Computed values

zinc-blende Si0.5Sn0.5
functional: GGA-PBEsol
density: 4.530 g/cm³
mean distance to the nearest neighbour: 2.595 Å
lattice constant a: 5.993 Å
shortest distance from Sn to another atom: 2.595 Å

Sc3Al2N5 (I4/mmm)
functional: GGA-PBEsol
energy of formation: -1.73 eV per atom

ordered Sc0.5In0.5N (R-3m, #166), +4.5% [1-100] uniaxial strain, lateral dimensions fixed
functional: HSE06+D3(BJ)
remark: doubtful: it includes the strain energy of another functional's geometry
energy relative to the unstrained cell: 68.18 meV/atom

zirconium disulfide, 2D form
functional: GGA-PBEsol
ionization potential: 6.41 eV

rutile (titanium dioxide), +1.5% biaxial strain parallel to (001), zero out-of-plane strain
functional: Buckingham (force field)
energy relative to the unstrained cell: 7.458 meV/atom
mean in-plane stress, positive in tension: 7.561 GPa

Al2YLuO6 (P4/mmm, #123), at 4.5 GPa
functional: GGA-PBEsol
mean electron mass: 0.44 electron masses

Hg4Ni (Im-3m, #229)
functional: r²SCAN
lowest optical phonon at the zone centre (negative if imaginary): 35.64 cm⁻¹

VMnAs2 (P-3m1, #164)
functional: GGA-PBEsol
net moment: 0.84 μB per atom

full-Heusler Ga2RhLi
functional: LDA
density of states within about 0.2 eV of the Fermi level: 0.423 states/eV per atom
mean Fermi velocity: 7.615 10⁵ m/s

Bi3SbTe6 (R-3m, #166)
functional: GFN1-xTB (tight binding)
energy relative to the Pm order: -2.494 meV/atom

Si2GeSn (P-4m2), -2% biaxial strain in the (001) plane
functional: LDA
volume: 23.0 Å³ per atom

ordered Sn0.25Si0.75C (P-43m, #215)
functional: LDA
energy of formation: 0.07 eV per atom

GePb2C2 (R3m, #160)
functional: PET-OMat-S (machine-learned potential)
remark: doubtful: it includes the strain energy of another functional's geometry
energy of formation: 0.83 eV per atom

ordered Ga0.5Al0.5Sb (P3m1, #156), uniaxial strain ∥ [11-20]: -0.75%
functional: GGA-PBEsol
calculated smallest direct gap: 0.267 eV

HfSnS4 (P3m1), +0.75% shear strain between [1-100] and [11-20]
functional: HSE06@PBE
calculated band gap: 1.99 eV

LaGa2 (P6/mmm)
functional: GGA-PBEsol
lattice constant a: 4.296 Å
lattice constant c: 4.366 Å
density: 6.622 g/cm³
mean distance to the nearest neighbour: 2.755 Å
shortest distance from La to its first shell of neighbours: 3.304 Å
longest distance from La to its first shell of neighbours: 3.304 Å
measured: a = 4.33, c = 4.41 Å (AlB2 type (C32))

delta-gallium selenide, -2.4% isotropic strain within the (0001) plane
functional: PBE+D3(BJ)
lattice constant a: 3.681 Å
lattice constant c: 32.24 Å
density: 5.221 g/cm³
mean distance to the nearest neighbour: 2.444 Å
shortest distance from Se to its first shell of neighbours: 2.449 Å
longest distance from Se to its first shell of neighbours: 2.450 Å
measured: unstrained GaSe (phase not stated): density 5.03 g/cm³ (298 K); unstrained GaSe (δ, P63mc): a = 3.755, c = 31.99 Å (single crystal, X-ray diffraction)

strontium iodide (Fm-3m, #225)
functional: r²SCAN
mean electron mass: 0.52 electron masses

Mo2WNbS8 (P3m1, #156), +2% isotropic strain within the (0001) plane
functional: optB88-vdW
remark: doubtful
density of states within about 0.4 eV of the Fermi level: 0.194 states/eV per atom

ordered Mg0.5Cd0.25Zn0.25O (P4/mmm, #123)
functional: GGA-PBEsol
shear modulus (Hill average): 79.33 GPa
Young's modulus (Hill average): 204.2 GPa
elastic constant C11: 250.8 GPa
elastic constant C12: 116.0 GPa
elastic constant C13: 113.4 GPa
elastic constant C33: 253.3 GPa

ordered NbS1.5Se0.5, 2D form, ε_biax = +2.4% in plane
functional: GGA-PBE
density of states within about 0.2 eV of the Fermi level: 0.905 states/eV per atom
energy relative to the unstrained cell: 15.27 meV/atom
mean in-plane stress, positive in tension: 2.919 N/m

Pb3S2Se (P-3m1, #164)
functional: GGA-PBE
remark: doubtful
mean electron mass: 0.15 electron masses

Na3LiCl4 (P-43m)
functional: GGA-PBEsol
bulk modulus: 19 GPa

Sc3La4LuSi4 (C2/m, #12)
functional: GGA-PBE
remark: doubtful: it includes the strain energy of another functional's geometry
energy of formation: -0.59 eV per atom

ordered Mg0.5Cd0.5I1.25Cl0.75, 2D form, ε_biax = +4% in plane
functional: GGA-PBE
ionization potential: 6.36 eV

AlGa5As6 (P31m, #157)
functional: GGA-PBEsol
volume: 22.7 Å³ per atom

c-boron phosphide
functional: GGA-PBEsol
volume: 11.5 Å³ per atom
measured: volume 11.68 Å³/atom (diffraction)

ordered CdSe0.5Te0.5 (P3m1, #156), +3% biaxial strain parallel to (0001), zero out-of-plane strain
functional: GGA-PBE
energy relative to the unstrained cell: 14.86 meV/atom
mean in-plane stress, positive in tension: 2.379 GPa

Na6AsPSe8 (P-4, #81), +1.5% isotropic strain within the (001) plane
functional: MACE-MPA-0 (machine-learned potential)
remark: doubtful
energy relative to the unstrained cell: 1.389 meV/atom
mean in-plane stress, positive in tension: 0.566 GPa

Zr2LaKO6 (Pmma, #51), +1.5% isotropic strain within the (001) plane
functional: CHGNet 0.3.0 (machine-learned potential)
energy relative to the unstrained cell: 3.988 meV/atom
mean in-plane stress, positive in tension: 2.901 GPa

MoSeTe, 2D form
functional: HSE
calculated smallest direct gap: 1.910 eV

Ge5Si3 (P3m1)
functional: Tersoff (force field)
volume: 21.6 Å³ per atom